Calculated properties

| Crystal | Space group | Case | Method | Result | expt. |
|---|---|---|---|---|---|
| SnSi4C5 | Cm | - | GGA-PBE | lattice parameter a 5.529 Å; cell length b 3.192 Å; cell length c 13.28 Å; volumetric mass density 4.166 g/cm³; average distance from each atom to its closest neighbor 1.911 Å; average distance from Sn to its 4 nearest neighbors 2.102 Å | - |
| KNa4CuSb2 | R-3m | - | GGA-PBEsol | direction-averaged hole mass mh (harmonic mean) 0.380 m_0; highest Γ-point phonon frequency of the simulation cell 256.1 cm^-1; mixing enthalpy with respect to R-3m K₅CuSb₂ and R-3m Na₅CuSb₂ -9.266 meV atom⁻¹ | - |
| TaTiSi₄ | Amm2 | neutral Si vacancy (site 1 of 4), 30-atom cell | GGA-PBEsol | density of states within about 0.4 eV of the Fermi energy 0.317 states/eV per atom | - |
| gamma-triphosphorus pentanitride | Imm2 | - | PET-OMat-S (machine-learned potential) | formation energy -0.27 eV/atom | P3N5 (phase not stated): formation enthalpy = -71.4 kcal/mol (relative to white phosphorus) |
| rhombohedral perovskite LAO | - | - | GGA-PBEsol | relative permittivity εr (electronic contribution, averaged over directions) 4.756; n_avg (long-wavelength limit, mean over directions) 2.181; extraordinary minus ordinary refractive index -0.019 | electronic permittivity = 4.51 (perovskite, single crystal, FTIR reflectivity with factorized TO-LO fit), refractive index = 2 (single crystal, at 611 nm) |
| CdIn4As4S | R3m | (11-20) surface, 8.7 Å film | HSE | calculated direct band gap 1.463 eV | - |
| Al₂Au₂EuK(010) surface | Cm | 7.3 Å film | GGA-PBE | surface formation energy 0.51 J m-2 | - |
| aluminum nitride(110) surface | F-43m | 12.4 Å film | r²SCAN | VBM depth below vacuum 5.82 eV | AlN (P63mc): ionisation energy = 9.5 eV (air-exposed epitaxial film, unchanged after sputter and anneal, synchrotron ARUPS) |
| AlGaYN₃ | Cc | - | HSE06@PBE | calculated band gap 3.76 eV | - |
| Nb₂CrCN₂(010) surface | Imm2 | 6.5 Å film | r²SCAN | calculated band gap 0.00 eV | - |
| MoSiC₂ | P3m1 | - | GGA-PBE | density of states within about 0.4 eV of the Fermi energy 0.416 states/eV per atom | - |
| potassium bismuth sulfide | - | slab model of the (11-20) surface, about 10 Å thick | HSE06@PBE | calculated band gap 1.84 eV | - |
| Pt₂HfS₆ | P-31m | - | PBE+D3(BJ) | direction-averaged hole mass mh (harmonic mean) 0.633 m_0 | - |
| Y₂MgTe₄ | P-6m2 | neutral Y vacancy, 28-atom cell | GGA-PBE | mean outward relaxation of the nearest neighbours around the defect -0.044 Å; largest host-atom relaxation distance 0.214 Å | - |
| wurtzite indium arsenide | - | - | GGA-PBEsol | V/N 28.1 A^3/atom | InAs (F-43m): volume = 27.79 Å³/atom (diffraction) |
| yttria | R-3c | - | SCAN | calculated band gap 4.98 eV | Y2O3 (bixbyite, Ia-3): band gap = 5.5 eV |